Within GGA-PBEsol, MoCuAl4 in P4/mmm is found to have a volume of 16.9 Å³/atom.

Nb2Ni3RhAl6 in I4mm (at 20 GPa) was studied in SG4, where its volume equals 12.3 Å³/atom.

Si$_6$C$_4$SnGe in Cm, #8 was studied in HSE, where its volume equals 14.8 Å³/atom.

Ba2SiAl in R3m was studied in HISS (remark: doubtful: the cell's symmetry or starting geometry may have kept it from a lower structure), where its volume equals 37.6 Å³/atom.

Within HSE, Al$_5$N$_2$Sb$_3$ in Imm2, #44 is found to have a volume of 19.5 Å³/atom.

Mg$_3$HfZr$_2$Ir$_3$Al$_3$ in Imm2, #44 was studied in vdW-DF3-opt1, where its volume equals 16.4 Å³/atom.

Within PET-OMat-S (machine-learned potential), SnSiO$_4$ in Cmmm, #65 (ε_[001] = -1%, uniaxial) is found to have a volume of 10.2 Å³/atom.

Within PBEsol+D3(BJ), GaAl$_2$PAs$_2$ in P3m1, #156 (under an applied pressure of 1 GPa) is found to have a volume of 21.5 Å³/atom.

InAl4As4Sb in R3m was studied in r²SCAN, where its volume equals 25.2 Å³/atom.

Within PET-MAD-S 1.6 (machine-learned potential), HfZrO$_4$ in I$\bar{4}$m2, #119 (biaxial ε$_∥$ = +0.75%, (001) plane) is found to have a volume of 14.3 Å³/atom.

Zr5Al in Cmmm was studied in PET-OMat-S (machine-learned potential), where its volume equals 21.8 Å³/atom.

BaS2 in Immm (+1.2% biaxial strain in the (010) plane) was studied in GGA-PBEsol, where its volume equals 29.7 Å³/atom. Measurements on unstrained BaS2 (C2/c) find a volume of 29.04 Å³/atom (diffraction).

KRbSr$_2$Bi$_2$ in P4mm, #99 was studied in MACE-MPA-0 (machine-learned potential), where its volume equals 45.8 Å³/atom.

Within r²SCAN, scheelite-type BaWO4 in I41/a is found to have a volume of 16.8 Å³/atom.

Ga2Si2O7 in Fd-3m was studied in HSE, where its volume equals 8.5 Å³/atom.

Within r²SCAN, V2MoSi in P42/mmc is found to have a volume of 13.4 Å³/atom.

Na$_2$CdSnO$_4$ in I$\bar{4}$, #82 was studied in MACE-MPA-0 (machine-learned potential), where its volume equals 16.6 Å³/atom.

Within BEEF-vdW, w-BAs is found to have a volume of 14.0 Å³/atom. Experiment gives BAs (F-43m) a volume of 13.63 Å³/atom (diffraction).

Pt$_4$S$_5$Se$_3$ in Pm, #6 was studied in HSE06+D3(BJ) (remark: doubtful: it relaxed to a cell whose proportions differ from the given one's by over 8%), where its volume equals 17.8 Å³/atom.

Within r²SCAN, IrRh$_2$Zn in I$\bar{4}$m2, #119 is found to have a volume of 13.7 Å³/atom.

MgCd$_3$Zn$_2$Se$_6$ in P3m1, #156 was studied in r2SCAN+rVV10, where its volume equals 26.0 Å³/atom.

Within rigid-ion Morse (force field), ZnO (ε_[1$\bar{1}$00] = -0.5%, uniaxial) is found to have a volume of 11.6 Å³/atom. As measured, unstrained ZnO (P63mc) has a volume of 11.90 Å³/atom (293 K, diffraction).

Ba2SrSb2AsP3 in Cm was studied in GGA-PBEsol, where its volume equals 27.5 Å³/atom.

Cu3Au-type MnNi$_3$ (biaxial ε$_∥$ = -0.8%, (001) plane) was studied in HSE, where its volume equals 11.5 Å³/atom. As measured, unstrained MnNi3 (Pm-3m) has a volume of 11.60 Å³/atom (diffraction).